Simulation summary

When substitutional Zn on the In site in trigonal InGaSe2 [P-3m1] (substituted fraction x = 1/8) is calculated with PBE+D3(BJ) (remark: doubtful: the moment doesn't fit the electron count, so bands are partly filled on this k-mesh), the theoretical widest gap near the Fermi level is 0.216 eV and the theoretical gap between filled and empty levels is 0.000 eV.

We ran r2SCAN+D3(BJ) on monoclinic LiBiCl4 [C2/m] (remark: doubtful: it includes the strain energy of another functional's geometry) and found that its formation energy is -1.47 eV/atom.

We ran rigid-ion Morse (force field) on monoclinic Sc2TiSiO7 [Cm] (remark: without LO-TO splitting) and found that its highest zone-center phonon is 1001 cm-1.

When the (010) surface of Ga4AlAs5 [Cm] (8.2 Å film) is calculated with MACE-MPA-0 (machine-learned potential), the surface energy is 0.58 J/m2.

We ran PBE+D4 on monoclinic BiSb3Se2Te3S [Cm] and found that its volume is 29.4 Å³/atom.

We ran r2SCAN on W4Ni [Fmmm] and found that its density of states within about 0.4 eV of the Fermi level is 0.546 states/eV per atom.

We ran RPBE on trigonal PbSi2 [P3m1] and found that its volume is 28.1 Å³/atom.

We ran r2SCAN on a 2D form of Pt3Se2S4 and found that its electron affinity is 4.49 eV.

We ran rSCAN on substitutional Hf on the Th site in cubic ThFe2 [Fd-3m] (with 25% hafnium) and found that its density of states within about 0.4 eV of the Fermi level is 1.068 states/eV per atom, its spin polarisation near the Fermi level is -27.54 %, its net spin moment of the cell is 14.73 μB and its largest spin moment on one atom is 2.403 μB.

When the neutral As vacancy (next to 2 B and 2 Ga) in monoclinic Ga2BAs3 [Cm] (30 atoms/cell) is calculated with LDA (remark: doubtful), the net spin moment of the cell is 0.273 μB and the largest spin moment on one atom is 0.052 μB.

We ran LDA on the (11-20) surface of rhombohedral Ga2Al2SbAs3 [R3m] (4.1 Å slab) and found that its theoretical smallest direct gap is 1.700 eV.

When monoclinic Ni2Cu3 [C2/m] is calculated with r2SCAN+rVV10 (remark: doubtful), the density of states within about 0.2 eV of the Fermi level is 0.701 states/eV per atom.

When the (110) surface of Fe2CoAu [Pmmm] (4.3 Å film) is calculated with PBE, the mean distance to the nearest neighbour is 2.435 Å, the distance between the film's outermost nuclei is 2.767 Å and the shortest distance between two atoms is 2.344 Å.

When monoclinic Ni3Zn2Pt [C2/m] is calculated with PBE, the density of states within about 0.4 eV of the Fermi level is 0.831 states/eV per atom, the Drude plasma energy (mean over directions) is 3.258 eV, the resistivity times mean free path, ρλ (mean over directions) is 12.18 10⁻¹⁶ Ω m² and the energy of mixing from NiZn and NiPt in the P4/mmm structure is -27.00 meV/atom.

When the (110) surface of orthorhombic TiMoSi4 [F222] (8.2 Å slab) is calculated with rVV10, the work function is 4.43 eV.

When the (11-20) surface of wurtzite AlN [P63mc] (4.7 Å film) is calculated with LDA, the theoretical smallest direct gap is 1.997 eV. In the lab, bulk AlN (wurtzite, P63mc) shows a band gap of 6.28 eV (300 K).

We ran LDA on the (11-20) surface of rhombohedral Al2PAs [R3m] (7.9 Å slab) and found that its electron affinity is 4.58 eV.

When orthorhombic PtSi [Pnma] is calculated with PBE (remark: doubtful: it includes the strain energy of another functional's geometry), the formation energy is -0.63 eV/atom. As measured, it has a formation enthalpy of -120 kJ/mol, or -0.62 eV/atom (298.15 K).

We ran PET-MAD-S 1.6 (machine-learned potential) on cubic ZrC and found that its volume is 13.2 Å³/atom. In experiments on ZrC (Fm-3m), the volume is 12.98 Å³/atom (298 K, diffraction).

We ran HSE06 on the (100) surface of orthorhombic Sn2SSe [Pmn2_1] (4.1 Å slab) and found that its theoretical smallest direct gap is 1.603 eV.

We ran MACE-MPA-0 (machine-learned potential) on the neutral Se vacancy (site 3 of 6) in monoclinic HfTaSe3Te [Pm] (24-atom supercell, referenced to the pure elements) (remark: doubtful: it includes the strain energy of another functional's geometry) and found that its formation energy is 2.61 eV.

We ran PBE+D3(BJ) on a neutral Sn interstitial in SnGe3 [P63mc] (32-atom cell) and found that its density of states within about 0.4 eV of the Fermi level is 0.224 states/eV per atom.

We ran PBE on the (10-10) surface of MoN [P63/mmc] (12.3 Å film) and found that its work function is 4.53 eV. As measured, MoN (phase not stated) has a work function of 5.33 eV (capacitor top electrode material).

When rock salt SiC is calculated with r2SCAN, the lattice constant a is 4.029 Å.

When substitutional Al on the Si site in CaF2-type CoSi2 (substituted fraction x = 1/16) is calculated with PBE (remark: doubtful: it includes the strain energy of another functional's geometry), the substitution energy is 0.15 eV.

We ran PBEsol on monoclinic HfTiV2O8 [Pm] and found that its density of states within about 0.4 eV of the Fermi level is 0.223 states/eV per atom, its spin polarisation near the Fermi level is 74.00 % and its largest spin moment on one atom is 1.011 μB.

When rhombohedral BiAlO3 [R3c] is calculated with PBEsol, the shear modulus (Hill average) is 80.03 GPa, the Young's modulus (Hill average) is 201.6 GPa, the elastic constant C11 is 306.1 GPa, the elastic constant C12 is 120.3 GPa, the elastic constant C13 is 50.54 GPa and the elastic constant C33 is 231.3 GPa.

When a 2D form of orthorhombic C [Fmmm] (thickness of 4 layers) is calculated with LDA, the work function is 4.45 eV. Measurements on C (graphene monolayer, P63/mmc) find a work function of 4.47 eV (monolayer, UPS).

When rhombohedral CdCoO2 [R-3m] is calculated with MACE-MPA-0 (machine-learned potential) (remark: without LO-TO splitting), the highest zone-center phonon is 468 cm-1.

When a neutral Si vacancy (next to 4 C) in Si4C3Ge [P-4m2] (32-atom cell) is calculated with r2SCAN, the density of states within about 0.4 eV of the Fermi level is 0.157 states/eV per atom.

We ran PBEsol on a neutral Hg-on-Cd antisite (next to 1 S and 3 Se) in trigonal Cd2HgS2Se [P3m1] (24 atoms/cell) and found that its theoretical gap between filled and empty levels is 0.000 eV.

We ran SevenNet-l3i5+D3(BJ) (machine-learned potential) on a 2D form of monoclinic Sb6SSe2Te6 [Cm] (thickness of 2 layers) and found that its cleavage energy is 0.46 J/m2.